DFT results

HSE06+D3(BJ) predicts that C10H8N2O2Te (P-1) has a cell volume per atom of 10.6 Å³ per atom.

LDA predicts that HfWN2 (P-6) has a cell volume per atom of 11.2 Å³ per atom.

r²SCAN+D3(BJ) predicts that ordered PtSe1.2Te0.8 (P-3m1) has a cell volume per atom of 22.2 Å³ per atom.

PBEsol gives LaCu2Ga (P63/mmc) a cell volume per atom of 19.0 Å³ per atom.

WC gives PbTaNO2 (P4mm) a cell volume per atom of 13.5 Å³ per atom.

PBEsol gives BeHg3SeTe3 (Amm2) (at p = 2 GPa) a cell volume per atom of 28.6 Å³ per atom.

r²SCAN+D3(BJ) predicts that Al3B5N8 (P-6m2) (at p = 4 GPa) has a cell volume per atom of 10.3 Å³ per atom.

optB88-vdW gives AuBiS (P1) a cell volume per atom of 27.9 Å³ per atom.

PET-OMat-S (machine-learned potential) gives Ti8SiC3 (R-3m) (-1.2% biaxial strain in the (10-10) plane) a cell volume per atom of 14.6 Å³ per atom.

PET-OMat-S (machine-learned potential) predicts that Fe7Co2Al3 (C2/m) has a cell volume per atom of 11.6 Å³ per atom.

SevenNet-l3i5 (machine-learned potential) gives Al6N5As (R3) (+0.5% biaxial strain in the (0001) plane) a cell volume per atom of 12.3 Å³ per atom.

SevenNet-l3i5 (machine-learned potential) predicts that Hf3C2Sb (P63/mmc) (+0.75% biaxial strain in the (0001) plane) has a cell volume per atom of 16.2 Å³ per atom.

PBEsol gives Sn7S2Se2Te3 (C2/m) (-1.5% uniaxial strain along [100]) a cell volume per atom of 27.2 Å³ per atom.

LDA predicts that MnAl2Ga (P6_3/mmc) (+−+− spin arrangement) (remark: doubtful) has a cell volume per atom of 14.0 Å³ per atom.

r2SCAN gives BaSn2Te3 (P-3m1) (-1.2% uniaxial strain parallel to [0001]) a cell volume per atom of 36.1 Å³ per atom.

SevenNet-0 (machine-learned potential) gives LuSiO (R-3m) a cell volume per atom of 16.0 Å³ per atom.

MACE-MPA-0 (machine-learned potential) predicts that ordered HfIrCoGa0.5Al0.5 (P-4m2) (-2.4% (001) biaxial strain) has a cell volume per atom of 14.8 Å³ per atom.

HSEsol predicts that ordered In0.875Ga0.125P0.625Sb0.375 (R3m) (+0.75% (0001) biaxial strain) has a cell volume per atom of 27.7 Å³ per atom.

r2SCAN gives V2PdSi2 (P4/mbm) a cell volume per atom of 13.3 Å³ per atom.

SevenNet-0 (machine-learned potential) predicts that CrRh (Pmma) has a cell volume per atom of 13.1 Å³ per atom.

r2SCAN predicts that Al2Se3 (I4_1md) has a cell volume per atom of 27.8 Å³ per atom. When Al2Se3 (Cc) is measured, the volume is 24.63 Å³/atom (diffraction).

BKS (force field) predicts that SiO2 (C2/m) has a cell volume per atom of 8.0 Å³ per atom. Experimentally, SiO2 (P3221) has a volume of 12.57 Å³/atom (diffraction).

EAM (force field) gives TiAu4 (I4/m) (+1% (001) biaxial strain) a cell volume per atom of 17.5 Å³ per atom.

LDA gives FeSiAl (I4mm) a cell volume per atom of 11.7 Å³ per atom.

PBEsol gives IrPt (I4_1/amd) a cell volume per atom of 14.5 Å³ per atom.

r2SCAN predicts that PtS (P4_2/mmc) (-0.75% (001) biaxial strain) has a cell volume per atom of 18.5 Å³ per atom. Experiment gives unstrained PtS (P42/mmc) a volume of 18.36 Å³/atom (diffraction).

rVV10 predicts that Hf4Ta4TeSe3 (I4mm) has a cell volume per atom of 21.7 Å³ per atom.

r2SCAN gives MgZnHfO4 (Imma) a cell volume per atom of 11.6 Å³ per atom.

HSE06 predicts that Ni5Sn (R32) (magnetic moments reversed on every other (10-10) plane) has a cell volume per atom of 12.4 Å³ per atom.

r²SCAN+rVV10 predicts that C10H16N2O3Te4 (C2/c) has a cell volume per atom of 12.8 Å³ per atom.

vdW-DF2 gives Mg3InHf4Co6 (Pm) a cell volume per atom of 17.3 Å³ per atom.

r2SCAN predicts that Ti2Ta3Hf3 (Immm) has a cell volume per atom of 19.3 Å³ per atom.